Simulation summary

r2SCAN+D3(BJ) run on 2H ε-gallium(II) selenide finished: directionally averaged hole effective mass (harmonic mean) = 0.267 m_0; vs measured: hole mass = 1.1 m_e (epsilon (AB stacking), in the basal plane, 85 K, ARPES)
rev-vdW-DF2 run on InS (indium monosulfide) (#12), (001)-plane biaxial strain: +1%, cell clamped out of plane finished: directionally averaged hole effective mass (harmonic mean) = 0.318 m_0
PBEsol run on MgPb4S3Se2 (#8), shear strain of +1.5% between the [001] and [010] directions finished: directionally averaged hole effective mass (harmonic mean) = 0.211 m_0
PBEsol run on AlSc5GaN7 (#8) finished: directionally averaged hole effective mass (harmonic mean) = 0.455 m_0
PBE run on MgZnO2 (#6), -1% biaxial strain parallel to (010) finished: directionally averaged hole effective mass (harmonic mean) = 0.974 m_0, energy relative to the unstrained structure = 1.113 meV/atom, half-trace of the in-plane stress tensor (compression negative) = -1.402 GPa
PBEsol run on ZnSiO3 (R32) (remark: doubtful) finished: directionally averaged hole effective mass (harmonic mean) = 1.281 m_0
revPBE+D3(BJ) run on Cd2PbSSe2 (#119) (remark: doubtful) finished: directionally averaged hole effective mass (harmonic mean) = 0.400 m_0
PBEsol run on H2ZnSO5 (P-1), -2.4% biaxial strain in the (100) plane finished: directionally averaged hole effective mass (harmonic mean) = 2.066 m_0, energy relative to the unstrained structure = 5.723 meV/atom, half-trace of the in-plane stress tensor (compression negative) = -3.537 GPa
PBEsol run on Sc4HfGeSi2O14 (Cm) (remark: doubtful) finished: directionally averaged hole effective mass (harmonic mean) = 3.815 m_0
PBEsol run on Ga3AlAs4 (Cm), +4.5% uniaxial strain along [001] finished: directionally averaged hole effective mass (harmonic mean) = 0.455 m_0, uniaxial tensile stress (negative in compression) = 4.056 GPa
r2SCAN+D3(BJ) run on InGa3Se4 (#8), -0.8% biaxial strain parallel to (100) finished: directionally averaged hole effective mass (harmonic mean) = 0.303 m_0, energy relative to the unstrained structure = 1.212 meV/atom, half-trace of the in-plane stress tensor (compression negative) = -0.904 GPa
PBEsol run on La2I3Br3 (P-6) finished: directionally averaged hole effective mass (harmonic mean) = 0.681 m_0, modulus of rigidity (Hill average) = 14.78 GPa, VRH-averaged elastic modulus E = 37.72 GPa, C11 = 39.91 GPa, C12 = 13.79 GPa